DFT results

crystal & symmetry & system & method & remark & result & observed \\
\hline
SnTiBa$_2$O$_6$ & Amm2, no. 38 & neutral O vacancy defect (next to 1 Ti), 30-atom cell, from the pure elements & DFT (PBEsol) & - & energy of formation 5.49 eV & - \\
CuAl2-type NiZr$_2$ (101) surface & - & 8.2 Å film & DFT (PBE) & - & ⟨d$_{NN}$⟩ 2.618 Å; slab thickness between the outermost nuclei 6.640 Å; minimum atomic pair distance r$_{min}$ 2.546 Å & - \\
MgZn2O3 & Pmm2 & S substituting for O (site 4 of 4), 1 in 24 & DFT-LDA & doubtful: it includes the strain energy of another functional's geometry & substitutional energy 3.04 eV & - \\
Ni$_2$RuSi$_6$ (001) surface & Immm, no. 71 & 5.8 Å film & DFT (r2SCAN) & - & vacuum work function 5.09 eV & - \\
Ti6C5N & C2/m & O substituting for C (site 1 of 3), 1 in 15 & DFT (r2SCAN) & - & substitutional energy -3.98 eV & - \\
ordered GaTe$_{0.5}$Se$_{0.5}$ & P-3m1, no. 164 & sheet, 2 layers & DFT-LDA & - & CBM depth below vacuum 3.99 eV & - \\
WSSe & R3m & sheet, 2 layers & DFT-LDA & doubtful & ionization potential (IP) 5.85 eV & - \\
HfTiSi2 & Pmn21 & (100) surface, 5.6 Å film & DFT (PBE) & - & ⟨d$_{NN}$⟩ 2.495 Å; slab thickness between the outermost nuclei 3.963 Å; minimum atomic pair distance r$_{min}$ 2.396 Å & - \\
Ge2N2O & Cmc21 & neutral O interstitial, 30-atom cell, from the pure elements & AM05 & doubtful: it includes the strain energy of another functional's geometry & energy of formation 0.86 eV & - \\
CsCl-type rubidium bromide (110) surface & Pm-3m, no. 221 & 14.4 Å film & DFT (PBE) & - & ionization potential (IP) 4.98 eV & - \\
indium gallium aluminum arsenide (In$_{2}$GaAlAs$_{4}$) & No. 160 & neutral indium monovacancy (site 2 of 2), 32 atoms per supercell, pure elements as reference & MS2 & doubtful: it includes the strain energy of another functional's geometry & energy of formation 3.16 eV & - \\
ZnNa$_2$Br$_4$ & Pnma, no. 62 & - & DFT (PBEsol) & - & unit-cell parameter a 14.43 Å; b 8.525 Å; c 6.699 Å & a = 14.463, b = 8.53, c = 6.766 Å (diffraction, on the paper's own axes) \\